At the rigid-ion Morse (force field) level, SnGeSi2O8 [P2/m] (+1.5% biaxial strain in the (001) plane) shows a volume of 9.6 Å3/atom.

At the rigid-ion Morse (force field) level, rhombohedral scandium orthoaluminate [R3c] shows a volume of 10.0 Å3/atom. In experiments on ScAlO3 (Pnma), the volume is 9.30 Å³/atom (diffraction).

At the PW91 level, tetragonal Ti<sub>2</sub>Pt<sub>2</sub>GeSi [P-4m2] (biaxially strained by -0.75% in the (001) plane) shows a volume of 17.5 Å3/atom.

At the PBE level, orthorhombic HfTiN<sub>2</sub> [Pmmn] shows a volume of 10.7 Å3/atom.